DFT results

Q: What does GGA-PBE give for Ga2Al2P3N [Fmm2]?
A: The formation energy is -0.52 eV per atom.

Q: What does GGA-PBE give for a (10-10) slab of zirconium niobium nitride (Zr2NbN3) [P-3m1] (8.4 Å film)?
A: The density of states within about 0.2 eV of the Fermi level is 0.586 states/eV per atom.

Q: What does GGA-PBEsol give for a (11-20) slab of vanadium cobalt nickel silicide (VCoNiSi3) [R3m] (7.6 Å film)?
A: The work function is 4.72 eV.

Task: estimate the GGA-PBEsol result for a neutral Fe vacancy defect in iron cobalt boride (FeCoB) [Ima2] (under +1.5% of biaxial strain in the (001) plane ({100} on the underlying tetragonal axes), 24-atom cell, from the pure elements).
Answer: formation energy 2.30 eV

Task: estimate the GGA-PBE result for a 2D sheet of PbTiCl3I3 [P3] (2 layers).
Answer: computed smallest direct gap 1.081 eV

Task: estimate the PW91 result for a (110) surface slab of LaCu2In intermetallic (about 7 Å thick, with Au for the outermost In).
Answer: density of states within about 0.2 eV of the Fermi level 0.631 states/eV per atom

Q: What does GGA-PBEsol give for a (010) slab of TaWMo3 intermetallic [Cm] (8.9 Å film)?
A: The surface energy is 3.19 J/m².

Task: estimate the HSE06@PBE result for a neutral S vacancy defect in a sheet of AsSbSTe2 (under +1.5% of biaxial strain in its plane, 35-atom cell) (remark: doubtful).
Answer: electron affinity 4.83 eV

Q: What does r²SCAN give for a 2D sheet of As2Sb2Br5ClI6?
A: The computed band gap is 3.06 eV.

In experiments on the (110) surface of AlSb (F-43m), the electron affinity is 3.65 eV (single crystal, (110) face, photoelectric threshold minus gap).
Q: What does GGA-PBEsol give for a (110) slab of aluminum antimonide (AlSb) (13.1 Å film)?
A: The electron affinity is 4.29 eV.

In the lab, bulk GeBi2Te4 (R-3m) shows a band gap of 0.2 eV (0 K).
Task: estimate the SCAN result for a 2D sheet of GeBi2Te4 [R-3m] (2 layers).
Answer: computed smallest direct gap 0.689 eV

Q: What does r²SCAN give for the (010) surface of MgZn2O3 [Cmc21] (17.0 Å film)?
A: The ionization energy is 6.41 eV.

Q: What does r²SCAN give for Ag substituting for Ru (site 1 of 2) in WMoRu6 [P-6m2] (8.33% Ag)?
A: The lattice constant a is 5.493 Å, the lattice constant c is 4.361 Å, the mean distance from the doped site to its 12 nearest neighbours is 2.746 Å and the change in volume per atom is 1.111 %.

Q: What does GGA-PBE give for a Na-on-Mg substitution (site 2 of 2) in magnesium zinc oxide (MgZnO2) [Pmmn] (25% Na)?
A: The net spin moment of the cell is 0.945 μB and the largest spin moment on one atom is 0.152 μB.

Q: What does revPBE+D3(BJ) give for a 2D sheet of CaH4CdO4 [P2/m] (2 layers)?
A: The electron affinity is 1.55 eV.

Experiment gives MnPS3 (C2/m) a band gap of 3.0 eV.
Q: What does LDA give for MnPS3 [C2/m]?
A: The computed widest gap near the Fermi level is 0.761 eV and the computed gap between filled and empty levels is 0.761 eV.

Task: estimate the PET-MAD-S 1.6+D3(BJ) (machine-learned potential) result for a 2D sheet of WMoS3Se [Cm] (1 layer).
Answer: formation energy -0.87 eV per atom

Task: estimate the GGA-PBEsol result for a (11-20) slab of titanium chromium carbide (TiCrC2) [R-3m] (4.4 Å film) (remark: doubtful).
Answer: surface energy 3.26 J/m²

Task: estimate the LDA result for the α-GeTe (11-20) surface [R3m] (6.3 Å film).
Answer: ionization energy 5.30 eV

Q: What does r2SCAN+D3(BJ)-ATM give for As substituting for Ge in Ta2W2GeSi7 [Cm] (1 in 4) (remark: doubtful: it includes the strain energy of another functional's geometry)?
A: The substitution energy is -0.26 eV.

Q: What does PBEsol+D3 give for neutral interstitial O in gallium phosphide (GaP) (32-atom cell, Ga-rich) (remark: doubtful: it includes the strain energy of another functional's geometry)?
A: The formation energy is -1.06 eV.

Task: estimate the GGA-PBEsol result for a (11-20) slab of lanthanum lutetium oxide (LaLuO3) [P3m1] (7.5 Å film).
Answer: mean distance to the nearest neighbour 2.177 Å, distance between the film's outermost nuclei 5.949 Å and shortest distance between two atoms 2.102 Å

Q: What does GGA-PBEsol give for the Ru (111) surface [Fm-3m] (6.6 Å film) (remark: doubtful: it includes the strain energy of another functional's geometry)?
A: The surface energy is 2.69 J/m².

Task: estimate the PBE+D3(BJ) result for the (010) surface of GeSiC [Imm2] (5.1 Å film).
Answer: density of states within about 0.2 eV of the Fermi level 0.482 states/eV per atom